DFT results

crystal  space group  system  method  remark  ω_max(Γ) [cm⁻¹]  expt.
orthorhombic AlInSbBi  Pmm2, #25  -2.4% biaxial strain in the (010) plane  PBEsol  without LO-TO splitting  301  -
tetragonal NbMo2  P4/nmm, #129  -  PBEsol  without LO-TO splitting  260  -
wurtzite ZnSe  P6_3mc, #186  +1% uniaxial strain along [11-20]  PBEsol+U  without LO-TO splitting  214  unstrained ZnSe (zincblende, F-43m): highest zone-centre phonon 207 cm⁻¹ (Raman scattering)
tetragonal HfZr2Cu  P4/mmm, #123  -0.8% biaxial strain in the (001) plane  HSE06  without LO-TO splitting  173  -